Formula & Space group & System & expt. & Theory & Remark & Result \\
\hline
WCoPt2 & I4/mmm & ferromagnetic (110) planes stacked antiferromagnetically & - & DFT-PBEsol & - & maximum atom-resolved spin moment 0.625 Bohr magnetons; energy difference ΔE relative to the calculation started from ferromagnetic (FM) order 0.84 meV per Co atom \\
CrRuP & Pnma & (001) plane strained biaxially by +2.4%, remaining dimensions unchanged & - & DFT-PBEsol & - & maximum atom-resolved spin moment 2.570 Bohr magnetons; ΔE vs. the undeformed cell 19.32 meV atom⁻¹; average in-plane stress (tensile positive) 9.775 GPa \\
Ti2MnPd2CoAl2 & P-4m2 & - & - & DFT (r2SCAN) & doubtful & maximum atom-resolved spin moment 1.505 Bohr magnetons \\
NaFeH3 & P6_3/mmc & FM configuration & - & DFT (LDA) & doubtful: the result may have an error that comes from the set-up or the analysis & maximum atom-resolved spin moment 1.249 Bohr magnetons \\
AgFeO2 & P6_3/mmc & +−+− spin arrangement & - & r2SCAN-L & - & maximum atom-resolved spin moment 0.964 Bohr magnetons; energy relative to the FM-initialized state 18.00 meV per Fe atom \\
Ba3IrO6 & C2/m & biaxially strained by +2.4% in the (010) plane & - & PBEsol0 & - & maximum atom-resolved spin moment 1.710 Bohr magnetons \\
Ba2NiO4 & Fd-3m & - & - & optB88-vdW & - & maximum atom-resolved spin moment 1.942 Bohr magnetons \\
SrNiFeF7 & C2 & - & - & DFT (r2SCAN) & - & maximum atom-resolved spin moment 4.260 Bohr magnetons \\
CsKMoOF5 & Imm2 & (010) plane strained biaxially by +2%, remaining dimensions unchanged & - & DFT (r2SCAN) & - & maximum atom-resolved spin moment 0.897 Bohr magnetons; ΔE vs. the undeformed cell 0.065 meV atom⁻¹; average in-plane stress (tensile positive) 0.470 GPa \\
C16H24I4CuN2 & C2 & - & - & TPSSh & - & maximum atom-resolved spin moment 0.370 Bohr magnetons \\
RuAgF6 & P-31c & at 5 GPa & - & B1WC & - & maximum atom-resolved spin moment 2.136 Bohr magnetons \\
MnRh2Ga & Fm-3m & up-up-down-down spin configuration & - & DFT (r2SCAN) & - & maximum atom-resolved spin moment 3.943 Bohr magnetons; energy difference ΔE with respect to the FM-initialised solution 51.01 meV per Mn atom \\
NpOSe & P4/nmm & under uniaxial strain of +2.4% in the [100] direction, other dimensions fixed & - & DFT-PBEsol & - & maximum atom-resolved spin moment 3.199 Bohr magnetons; ΔE vs. the undeformed cell 5.788 meV atom⁻¹; σ_uniaxial (tensile > 0) 4.866 GPa \\
Mn3N & P6_322 & biaxially strained by +1.6% in the (10-10) plane & - & hybrid DFT (HSE06) & - & maximum atom-resolved spin moment 3.490 Bohr magnetons \\
NiCr2SnO6 & R3 & biaxially strained by -0.75% in the (11-20) plane & - & DFT-PBEsol & - & maximum atom-resolved spin moment 2.788 Bohr magnetons; ΔE vs. the undeformed cell 1.280 meV atom⁻¹; average in-plane stress (tensile positive) -2.394 GPa \\
BaFe4O7 & P6_3/m & under uniaxial strain of +1.5% in the [1-100] direction & - & hybrid DFT (HSE06) & not the ground state & maximum atom-resolved spin moment 4.208 Bohr magnetons; ΔE vs. the undeformed cell 1.344 meV atom⁻¹; σ_uniaxial (tensile > 0) 2.108 GPa \\
Mn2FeMoO6 & R3 & - & ordered moment = 3.8 μB (for Mn, 10 K, powder neutron diffraction) & hybrid DFT (HSE06) & doubtful: the run may have ended in a false, metastable or unconverged electronic or spin state & maximum atom-resolved spin moment 4.397 Bohr magnetons \\
rhombohedral BiFeO3 & R3c & [1-100], [11-20] shear strain component = +5.4% & unstrained BiFeO3 (R3c): ordered moment = 3.75 μB (for Fe) & DFT-PBEsol & - & maximum atom-resolved spin moment 3.510 Bohr magnetons; ΔE vs. the undeformed cell 4.845 meV atom⁻¹; shear stress component 2.391 GPa \\
CsKReBr6 & F-43m & - & - & DFT-PBEsol & not the ground state; doubtful & maximum atom-resolved spin moment 1.834 Bohr magnetons \\
LaCrCl2F4 & I4/mmm & ferromagnetic (001) planes stacked antiferromagnetically & - & DFT-PBEsol & - & maximum atom-resolved spin moment 2.467 Bohr magnetons; E − E(FM start) 0.77 meV per Cr atom \\
La6Mn2InGaS14 & P3 & ferromagnetic (0001) planes stacked antiferromagnetically & - & rMS-RPBEl & - & maximum atom-resolved spin moment 4.299 Bohr magnetons \\
ScAgCu2F8 & I-4 & (001) plane strained biaxially by +3.6%, remaining dimensions unchanged & - & SCAN+rVV10 & - & maximum atom-resolved spin moment 0.806 Bohr magnetons \\
Sr2IrO4 & P4/mmm & biaxially strained by -2% in the (100) plane & unstrained Sr2IrO4 (tetragonal layered perovskite, I41/acd): ordered moment = 0.36 μB (single crystal, for Ir, single-crystal neutron scattering) & DFT-PBEsol & - & maximum atom-resolved spin moment 1.289 Bohr magnetons; ΔE vs. the undeformed cell 17.74 meV atom⁻¹; average in-plane stress (tensile positive) -4.457 GPa \\
Cs2NaFeClF5 & I4mm & - & - & DFT-PBEsol & - & maximum atom-resolved spin moment 4.071 Bohr magnetons \\
CuMoO4 & C2/c & - & - & hybrid DFT (HSE06) & - & maximum atom-resolved spin moment 0.768 Bohr magnetons \\
Sn2CrTe2F2 & P-4m2 & - & - & hybrid DFT (HSE06) & not the ground state & maximum atom-resolved spin moment 3.885 Bohr magnetons \\
ZnNiO2 & R3m & up-up-down-down spin configuration & - & rev-vdW-DF2+U & - & maximum atom-resolved spin moment 1.572 Bohr magnetons; energy measured from the state obtained with initially parallel spins 72.24 meV per Ni atom \\
V2GaS4 & I4_1/amd & under uniaxial strain of +2% in the [110] direction, other dimensions fixed & - & hybrid DFT (HSE06) & - & maximum atom-resolved spin moment 2.087 Bohr magnetons \\
UO2Br & Cmcm & under uniaxial strain of +2.4% in the [100] direction & - & HSE06+D3(BJ) & - & maximum atom-resolved spin moment 0.864 Bohr magnetons; ΔE vs. the undeformed cell 13.89 meV atom⁻¹; σ_uniaxial (tensile > 0) 9.019 GPa \\
ReF6 & R-3 & - & - & DFT (r2SCAN) & - & maximum atom-resolved spin moment 0.530 Bohr magnetons \\
MnGeO2 & Cmc2_1 & biaxially strained by +1% in the (010) plane & - & SCAN+rVV10 & - & maximum atom-resolved spin moment 4.385 Bohr magnetons \\
Pr2Zr2O5S2 & I4/mmm & biaxially strained by +3% in the (001) plane & - & MS-PBEl & - & maximum atom-resolved spin moment 1.905 Bohr magnetons; ΔE vs. the undeformed cell 18.55 meV atom⁻¹; average in-plane stress (tensile positive) 5.668 GPa \\